[rev-vdW-DF2] AlN in P63/mmc, hexagonal (remark: without LO-TO splitting): ω_max(Γ) = 864 1/cm; vs expt.: AlN (F-43m): highest zone-centre phonon 646 cm⁻¹ (film, infrared spectroscopic ellipsometry)
[r2SCAN+rVV10] Sn5S8Se2 in P-3m1, trigonal (remark: doubtful: it includes the strain energy of another functional's geometry): ΔHf = -0.54 eV per atom
[PBE] Pd8PI in P-4, tetragonal: electronic density of states near the Fermi level (within about 0.2 eV) = 0.474 states/eV per atom, G_Hill = 33.32 GPa, Young's modulus (Voigt–Reuss–Hill average) = 91.58 GPa, c11 = 169.2 GPa, c12 = 104.5 GPa, c13 = 103.8 GPa
[PBEsol] WSiC2 in P63mc, hexagonal, -3.6% biaxial strain in the (10-10) plane, other dimensions held: electronic density of states near the Fermi level (within about 0.2 eV) = 0.438 states/eV per atom
[PET-MAD-S 1.6 (machine-learned potential)] Li3ScF2Cl4 in I4/mmm, tetragonal: lowest ω_opt(Γ) (< 0 if imaginary) = -138.4 1/cm
[PBEsol] L12-ordered Fe3Pt: c12 = 181.9 GPa, c44 = 100.4 GPa, highest spin moment of any atom = 2.689 Bohr magnetons; vs expt.: ordered moment 2.7 μB (ordered fcc, for Fe)
[PBEsol] PtS2, two-dimensional crystal, on the lattice of PtSe2: average nearest-neighbor distance = 2.415 angstrom, vertical distance between the top and bottom atoms = 2.254 angstrom, mean bond length between the S site and its 3 nearest neighbours = 2.415 angstrom
[PBEsol] Zn4S3Se in P3m1: a-axis length = 3.835 angstrom, c = 12.57 angstrom, crystal density = 4.530 g/cm^3, average nearest-neighbor distance = 2.334 angstrom, shortest S–neighbor distance in the first coordination shell = 2.316 angstrom, distance from sulfur to the furthest atom in its first coordination sphere = 2.338 angstrom
[PET-OMat-S (machine-learned potential)] BaS2 in Cmcm: atomic volume = 33.7 Å^3/atom; vs expt.: BaS2 (C2/c): volume 29.04 Å³/atom (diffraction)
[LDA] CoRu in R-3m, rhombohedral (remark: not the ground state; doubtful): atomic volume = 11.6 Å^3/atom
[revPBE] MgZnO2 in R-3m, rhombohedral: theoretical bandgap energy = 2.72 eV; vs expt.: MgZnO2 (alloy, P63mc): band gap 4.5 eV (film)
[optB88-vdW] Mn3SnN in R-3m, rhombohedral, +0.8% biaxial strain in the (0001) plane: electronic density of states near the Fermi level (within about 0.4 eV) = 0.741 states/eV per atom, highest spin moment of any atom = 2.555 Bohr magnetons; vs expt.: unstrained Mn3SnN (T1 tetragonal (c/a > 1)): ordered moment 3.5 μB (for Mn, Mn(III) site, approximate, preliminary data, neutron diffraction)
[PBE] InGaAl2O6 in R3, rhombohedral, +4.5% uniaxial strain along [1-100]: strain energy Es = 15.38 meV/atom, uniaxial stress (tension positive) = 10.43 GPa
[vdW-DF-cx] MoRu in Pm-3m, cubic (remark: doubtful): ΔHf = 0.36 eV per atom
[PBE] Hf2Ni2Al in P4/mbm, tetragonal, +0.8% biaxial strain in the (001) plane: a-axis length = 7.039 angstrom, c = 3.268 angstrom, crystal density = 10.28 g/cm^3, average nearest-neighbor distance = 2.606 angstrom, shortest Hf–neighbor distance in the first coordination shell = 2.595 angstrom, distance from hafnium to the furthest atom in its first coordination sphere = 2.673 angstrom
[r2SCAN] HfNbGe2O8 in I-4m2 (remark: doubtful: it includes the strain energy of another functional's geometry): ΔHf = -2.44 eV per atom
[PBE] Ti2NbMoAl12 in P4/mmm, tetragonal: electronic density of states near the Fermi level (within about 0.4 eV) = 0.338 states/eV per atom
[Tersoff (force field)] zinc blende SiGe, -1.2% biaxial strain in the (110) plane: lowest ω_opt(Γ) (< 0 if imaginary) = 450.4 1/cm
[PBE] KLuS2 in R-3m, rhombohedral, at 1 GPa: atomic volume = 24.6 Å^3/atom; vs expt.: KLuS2 (R-3m) at ambient pressure: volume 24.61 Å³/atom (301 K, diffraction)
[PBE] PdPtTe2 in Pmmm, orthorhombic: electronic density of states near the Fermi level (within about 0.2 eV) = 0.182 states/eV per atom, average vF = 5.265 10⁵ m/s
[r2SCAN] Ca2SrP2O8 in R-3m: harmonic mean of the directional hole effective masses = 1.957 m_0
[MACE-MPA-0+D3(BJ) (machine-learned potential)] Sn2SSe3 in P-3m1, +2% uniaxial strain along [1-100]: strain energy Es = 2.543 meV/atom, uniaxial stress (tension positive) = 1.629 GPa
[PET-MAD-S 1.6 (machine-learned potential)] Cs4InNbBr12 in R-3m, rhombohedral: c11 = 16.01 GPa, c12 = 5.33 GPa, c13 = 6.01 GPa, c33 = 18.41 GPa, c44 = 1.87 GPa
[revPBE] Ge3SSeTe in Cm, monoclinic: electron effective mass = 0.20 m_0
[r2SCAN] Mg2PbSnS4 in Cmmm, orthorhombic: crystal density = 4.718 g/cm^3, average nearest-neighbor distance = 2.787 angstrom, a-axis length = 7.945 angstrom, b lattice parameter = 11.22 angstrom, c = 3.971 angstrom, mean bond length between the Mg site and its 6 nearest neighbours = 2.807 angstrom
[HSE06@PBE] Sr2ZnMoO6 in Fm-3m, cubic: theoretical smallest direct gap = 4.088 eV
[LDA] BiAs5Se2Te7, two-dimensional crystal: EA = 4.84 eV
[PW91] YSc6InN8 in C2/m, monoclinic, +2.4% uniaxial strain along [001]: theoretical bandgap energy = 0.41 eV
[r2SCAN] WReS4, sheet, -1% uniaxial strain in its plane, at right angles to a shortest lattice vector: electronic density of states near the Fermi level (within about 0.2 eV) = 0.450 states/eV per atom
[r2SCAN] ScInN2 in R-3m: atomic volume = 12.1 Å^3/atom
[PBE] KCuO in F-43m, cubic: atomic volume = 16.7 Å^3/atom; vs expt.: KCuO (I-4m2): volume 19.82 Å³/atom (diffraction)
[MS2] InScY4N6 in P-6m2, hexagonal: theoretical smallest direct gap = 1.097 eV